Calculated properties

We ran DFT (LDA) on SnCdSe2 in Pmmn and found that its average volume per atom is 27 A^3/atom.
We ran mBEEF on Cd3SSeTe in Cm and found that its average volume per atom is 30 A^3/atom.
We ran rVV10 on Mg2Al2S2Se3 in P-3m1 (-3% uniaxial strain along [1-100]) and found that its average volume per atom is 22 A^3/atom.
We ran DFT-PBEsol on HfTaW in Imma and found that its average volume per atom is 19 A^3/atom.
We ran DFT-HSE06 on V6B3C in Amm2 and found that its average volume per atom is 9 A^3/atom.
We ran DFT-r2SCAN on Au2MgSiTe4 in I-4 and found that its average volume per atom is 31 A^3/atom.
We ran DFT-r2SCAN on antifluorite magnesium germanide in Fm-3m and found that its average volume per atom is 21 A^3/atom.
We ran DFT-HSE06 on NbZrTa2Si2 in I4mm and found that its average volume per atom is 17 A^3/atom.
We ran DFT-HSE06 on ZrAuCu4 in F-43m and found that its average volume per atom is 14 A^3/atom.
We ran DFT-r2SCAN on Ga2PN in P4/mmm (-2.4% biaxial strain in the (001) plane) and found that its average volume per atom is 13 A^3/atom.
We ran DFT-HSE06 on AuAgCl6 in R-3 (-1% biaxial strain in the (0001) plane) and found that its average volume per atom is 25 A^3/atom.
We ran PBEsol+SOC on L12 PtCu3 (+2.4% biaxial strain in the (001) plane) and found that its average volume per atom is 12 A^3/atom.
When Co3Si in P63/mmc (+3% biaxial strain in the (10-10) plane) is calculated with DFT (LDA), the average volume per atom is 10 A^3/atom.
We ran DFT-HSE06 on V2MoCr in F-43m (+1.5% biaxial strain in the (001) plane) and found that its average volume per atom is 13 A^3/atom.
We ran optPBE-vdW on Na2Li4PSb in Pmm2 and found that its average volume per atom is 21 A^3/atom.
We ran GFN1-xTB (tight binding) on GaAl3SbAs3 in P3m1 and found that its average volume per atom is 23 A^3/atom.
When Ba2LaZrO6 in C2/m (-0.8% uniaxial strain along [010]) is calculated with DFT-r2SCAN, the average volume per atom is 17 A^3/atom.
When Rb2LaAgI6 in P-3m1 is calculated with DFT-r2SCAN, the average volume per atom is 45 A^3/atom.
When Cr2Mn3Al in P4/mmm (at 5 GPa) is calculated with DFT-PBEsol, the average volume per atom is 11 A^3/atom.
When Cu7Si in Fm-3m is calculated with PET-OMAD-S (machine-learned potential), the average volume per atom is 11 A^3/atom.
We ran DFT-HSE06 on KZnSb in P63/mmc and found that its average volume per atom is 32 A^3/atom. Measurements on it find a volume of 31.24 Å³/atom (diffraction).
We ran DFT-HSE06 on Ba2CoAl in R3m and found that its average volume per atom is 36 A^3/atom.
We ran SCAN+rVV10 on In3AlSb4 in P3m1 and found that its average volume per atom is 33 A^3/atom.
When TaTiW8 in P-1 is calculated with PET-OMAD-S (machine-learned potential), the average volume per atom is 16 A^3/atom.